Simulation summary

When ZnZr3 in P63/mmc is calculated with PET-OMAD-S (machine-learned potential), the volume per atom is 19.8 Å3/atom. We ran HSE06 on rutile SnO2 in P42/mnm, No. 136 (+3% biaxial strain in the (100) plane) and found that its volume per atom is 12.3 Å3/atom. Experiment gives unstrained SnO2 (P42/mnm) a volume of 11.91 Å³/atom (diffraction). When Al3Cu2Ag in P-3m1, No. 164 is calculated with PET-MAD-S 1.6 (machine-learned potential), the volume per atom is 14.2 Å3/atom. When PbRhTiLi in F-43m, No. 216 is calculated with PET-OMAD-S (machine-learned potential), the volume per atom is 15.8 Å3/atom. When WSeTe in Pm is calculated with PET-OMAD-S+D3(BJ) (machine-learned potential), the volume per atom is 21.2 Å3/atom. We ran HSE12s on Sc3CoPd2Ag3Zn3 in Imm2 and found that its volume per atom is 16.9 Å3/atom. When Cd5Sn3Se8 in R-3m (-1.5% biaxial strain in the (0001) plane) is calculated with optPBE-vdW, the volume per atom is 25.2 Å3/atom. When TiNiCuAl in F-43m (at 4 GPa) is calculated with HSE06, the volume per atom is 12.6 Å3/atom. We ran PET-OMat-S (machine-learned potential) on Al3As2Sb in I-4m2, No. 119 (-1.5% biaxial strain in the (001) plane) and found that its volume per atom is 25.3 Å3/atom. When Al4Ga3ZnSr2 in P-4m2, No. 115 is calculated with vdW-DF3-opt1, the volume per atom is 20.5 Å3/atom. We ran r2SCAN on CoRuLaB2 in I-4m2, No. 119 and found that its volume per atom is 14.6 Å3/atom. We ran HISS+SOC on Ag3Sb in Pmmn, No. 59 (+2.25% biaxial strain in the (010) plane) and found that its volume per atom is 20.0 Å3/atom. When unstrained Ag3Sb (Pmmn) is measured, the volume is 19.03 Å³/atom (diffraction). We ran HSE06 on PdNb2Si2 in Immm, No. 71 and found that its volume per atom is 15.1 Å3/atom. We ran LAK on Al3Ir2Y in P6/mmm, No. 191 and found that its volume per atom is 17.3 Å3/atom. When stannite-type ZnAg2GeS4 is calculated with optPBE-vdW, the volume per atom is 22.4 Å3/atom. When GaPt2Zr2Sb in I-42d, No. 122 (+0.8% uniaxial strain along [110]) is calculated with r2SCAN, the volume per atom is 20.8 Å3/atom. When Ba2Al2Se5 in P-3m1 is calculated with HSE06+D3, the volume per atom is 30.1 Å3/atom. We ran PBEsol on AlOsMn in P4/nmm, No. 129 (-1% uniaxial strain along [100]) and found that its volume per atom is 12.4 Å3/atom. When RbO2Cl in Cmcm (-0.5% biaxial strain in the (001) plane) is calculated with SevenNet-0 (machine-learned potential) (remark: doubtful: it relaxed to a cell whose proportions differ from the given one's by over 8%), the volume per atom is 22.1 Å3/atom. We ran PBEsol on Mn3Ir3CrV in P-6m2, No. 187 (-2% uniaxial strain along [11-20]) and found that its volume per atom is 12.2 Å3/atom. When Ga2SbBi in P-4m2, No. 115 is calculated with MS0, the volume per atom is 30.4 Å3/atom. When SnCa6S8 in Fm-3m, No. 225 is calculated with LDA, the volume per atom is 22.8 Å3/atom. When V2CdO6 in Amm2, No. 38 is calculated with SevenNet-l3i5+D3(BJ) (machine-learned potential), the volume per atom is 17.5 Å3/atom. As measured, V2CdO6 (C2/m) has a volume of 12.01 Å³/atom (diffraction). When GaN in P42/mnm, No. 136 is calculated with GFN1-xTB (tight binding), the volume per atom is 13.6 Å3/atom. In the lab, GaN (P63mc) shows a volume of 11.52 Å³/atom (diffraction). When GaPbTlBr6 in P3, No. 143 is calculated with r2SCANh, the volume per atom is 32.5 Å3/atom. We ran PET-OMat-S (machine-learned potential) on Au5V in Amm2, No. 38 and found that its volume per atom is 17.4 Å3/atom. We ran r2SCAN on RuPtTi2Si2 in Pmn21, No. 31 and found that its volume per atom is 14.6 Å3/atom. We ran HSE06 on Sn2WZrS8 in C2/m, No. 12 and found that its volume per atom is 23.5 Å3/atom. We ran PBEsol on L12 Cu3Pd (at 4.5 GPa) and found that its volume per atom is 12.0 Å3/atom. As measured, Cu3Pd (Pm-3m) at ambient pressure has a volume of 12.56 Å³/atom (diffraction). When Bi2SrBaO2Se3 in Cm, No. 8 is calculated with HSE06, the volume per atom is 25.9 Å3/atom. We ran r2SCAN on PbCs2Cl2At2 in I4/mmm, No. 139 (at 6 GPa) and found that its volume per atom is 36.4 Å3/atom. When InCsBr2 in R-3m, No. 166 is calculated with mBEEF, the volume per atom is 44.3 Å3/atom.